According to HSE06, intermetallic Mg5CdZn4Sn2 (space group I4/mmm, tetragonal) has a calculated band gap of 0.0 eV.
According to HSE06, intermetallic Mg3Hf2Ru (space group P4/mmm, tetragonal) has a calculated band gap of 0.0 eV.
At the HSE06 level, Rb2AgAuTe2 (space group P-6m2) (on the lattice of K2AgAuTe2) (remark: doubtful) shows a calculated band gap of 0.2 eV.
At the TASK level, Ti2CoSi (space group F-43m) (on the lattice of Ti2CoGa) shows a calculated band gap of 0.2 eV.
At the MN12-SX level, AsSeCl (space group C2/m) shows a calculated band gap of 1.7 eV.
According to HISS+SOC, sodium thallium indium bromide (Na2TlInBr4) (space group P2/m, monoclinic) has a calculated band gap of 3.2 eV.
Experiment gives unstrained ZnSnP2 (chalcopyrite, I-42d) a band gap of 1.6 eV. At the LDA level, zinc tin phosphide (ZnSnP2) (space group P-4m2, tetragonal) (+1.6% equibiaxial strain in (001)) shows a calculated band gap of 0.4 eV.
According to rVV10, Bi3AsSe6 (space group R3m, rhombohedral) (remark: doubtful: the gap is so narrow that the bands may be crossed or inverted) has a calculated band gap of 0.1 eV.
According to HSE06, intermetallic Ti6Mn3TlIn2 (space group Cmmm, orthorhombic) has a calculated band gap of 0.0 eV.
According to HSE06, NbSn3S7Se (space group P3m1) has a calculated band gap of 0.0 eV.
According to LDA, magnesium boride (Mg2B) (space group P-3m1, trigonal) has a calculated band gap of 0.0 eV.
At the HISS level, intermetallic W3Ni2 (space group C2/m, monoclinic) shows a calculated band gap of 0.0 eV.
According to WC, magnesium mercury oxide (MgHg2O3) (space group Pmm2, orthorhombic) has a calculated band gap of 0.0 eV.
According to PBEsol+SOC, intermetallic Ti3Co2Cu (space group P4/mmm, tetragonal) has a calculated band gap of 0.0 eV.
At the PBEsol+DMFT level, magnesium tantalum niobium nitride (Mg4TaNbN6) (space group Cm, monoclinic) (+0.8% equibiaxial strain in (100)) shows a calculated band gap of 3.4 eV.
According to HSE06, intermetallic La2CuAu (space group Amm2, orthorhombic) (lattice fixed to that of La2PtAu) has a calculated band gap of 0.0 eV.